First-principles data

[HSE06] Cd3GeS3Te (space group Amm2, #38), -1.5% biaxial strain in the (001) plane: volume = 26.4 Å³ per atom
[HSE03] Ti3Mo5 (space group P4/mmm, #123), -2.4% biaxial strain in the (110) plane: volume = 15.3 Å³ per atom
[GGA-PBEsol] Co2AgCu (space group P4mm, #99): volume = 12.3 Å³ per atom
[MACE-MPA-0 (machine-learned potential)] Cr8Ta (space group I4/mmm, #139): volume = 12.6 Å³ per atom
[HSE06] Ag5Al (space group Cmmm, #65): volume = 17.2 Å³ per atom
[r2SCAN+D3(BJ)] hexagonal Sb2Te (space group P-3m1, #164): volume = 31.7 Å³ per atom
[r²SCAN] KIrS2 (space group P-3m1): volume = 20.3 Å³ per atom
[GGA-PBEsol] Pd4Cu3Ge (space group I4/mmm, #139): volume = 13.3 Å³ per atom
[GGA-PBEsol] CuCd2GaSe4 (space group Pmn21, #31): volume = 24.7 Å³ per atom
[r2SCAN+D4] C24H20O4 (space group P21/c, #14), at 2 GPa: volume = 8.1 Å³ per atom; vs experiment: C24H20O4 (P21/c) at ambient pressure: volume 9.59 Å³/atom (270 K, diffraction)
[r2SCAN+rVV10] NiOF3 (space group C2/m, #12), -2.4% uniaxial strain along [010]: volume = 12.0 Å³ per atom
[r2SCAN+D3(BJ)] Hf2SnS4Te2 (space group P3m1, #156), -2.4% biaxial strain in the (0001) plane: volume = 24.4 Å³ per atom
[GGA-PBEsol] Ti3TaNb2GeSi2 (space group Imm2, #44): volume = 15.7 Å³ per atom
[HSE06+D3] C7H9NO2S (space group P1), at 1 GPa: volume = 9.0 Å³ per atom; vs experiment: C7H9NO2S (P1) at ambient pressure: volume 10.14 Å³/atom (295 K, diffraction)
[GGA-PBEsol] Ba2NiPtO6 (space group P3m1, #156): volume = 14.1 Å³ per atom
[r²SCAN] Zr2Co3Ni (space group R-3m, #166): volume = 13.4 Å³ per atom
[GGA-PBEsol] In5Ga2PSb6 (space group R3m), -1% biaxial strain in the (0001) plane: volume = 31.1 Å³ per atom
[r2SCAN+rVV10] Ag7Cd (space group Fm-3m, #225): volume = 17.2 Å³ per atom
[r2SCAN+SOC] SrTiH4 (space group R-3m), at 4 GPa: volume = 10.2 Å³ per atom
[GGA-PBEsol] WRu6Ti5 (space group Cmmm, #65): volume = 14.2 Å³ per atom
[r²SCAN] SrZrN2 (space group I-42d), at 6 GPa: volume = 16.6 Å³ per atom
[rev-vdW-DF2] SnIn4Te7 (space group P-3m1, #164): volume = 31.3 Å³ per atom
[rev-vdW-DF2] Nb2CSe2 (space group R-3m, #166): volume = 17.4 Å³ per atom
[r²SCAN] NpPd2Si2 (space group I4/mmm, #139) (remark: not the ground state): volume = 17.3 Å³ per atom